Computed values

AsB5P3Sb (No. 160) by DFT-r2SCAN (remark: without LO-TO splitting) -> highest zone-center phonon 794 cm⁻¹
CNSb2Ti4 (No. 164) by DFT-PBEsol -> bulk modulus 155 GPa
Cu2GaInS4 (No. 82) by DFT-r2SCAN (remark: doubtful: two programs disagree under PBEsol) -> mean distance from Ga to its 4 nearest neighbours 2.302 Å
Al2CoYZn (No. 107) by HSE12s -> lowest optical phonon at the zone centre (negative if imaginary) 97.54 cm⁻¹
NbGe2 (I4/mmm) by rev-vdW-DF2 -> density of states within about 0.2 eV of the Fermi level 0.320 states/eV per atom, mean Fermi velocity 6.773 10⁵ m/s
SrAgGaN (P4/nmm) by PET-MAD-S 1.6 (machine-learned potential) -> formation energy -0.54 eV per atom
PdPtSi (No. 216) by DFT (LDA) -> density of states within about 0.2 eV of the Fermi level 0.446 states/eV per atom, mean Fermi velocity 6.414 10⁵ m/s
A15 niobium-germanium (No. 223) by PET-OMat-S (machine-learned potential) -> volume 17.3 Å³ per atom; vs lab value: volume = 17.25 Å³/atom (diffraction)
NaCdP (P63/mmc) by TPSS -> computed smallest direct gap 0.359 eV
CdI2-type silicon disulfide by BEEF-vdW -> volume 19.6 Å³ per atom; vs lab value: SiS2 (I-42d): volume = 21.34 Å³/atom (diffraction)
AsGa3InSb3 (No. 25), under uniaxial strain of +0.75% in the [100] direction by DFT-HSE06 -> computed band gap 0.25 eV
EuGe4Ir4Sr (No. 65) by MACE-MPA-0 (machine-learned potential) -> formation energy -0.68 eV per atom
HfPtSe6Sn (No. 146) by HSE06+D3(BJ) -> formation energy -0.74 eV per atom
Ga3O8ScZn2 (No. 166) by DFT-PBEsol -> elastic Debye temperature 552.0 K
CrH5K2 (No. 123) by HISS -> largest spin moment on one atom 2.435 μB
Cd3Hg2SeTe4 (R3m), -2.4% biaxial strain in the (10-10) plane, other dimensions held by DFT-HSE06 -> computed band gap 0.69 eV